Calculated properties

We ran PET-OMat-S (machine-learned potential) on Ni3 W1 [#223] and found that its frequency of the lowest Γ-point optical mode (negative values denote imaginary frequencies) is 99.77 cm-1.
We ran GAM on tetragonal Heusler FeRh2Sn and found that its total magnetic moment per atom is 1.01 μB/atom. As measured, it has a saturation moment per atom of 0.925 μB.
When Al1 O2 V1 [#166] is calculated with PBEsol, the volume is 10.3 Å³ per atom.
When Li1 O8 [#5] ((001) in-plane biaxial strain of -0.8%) is calculated with MS2, the calculated band gap is 0.00 eV.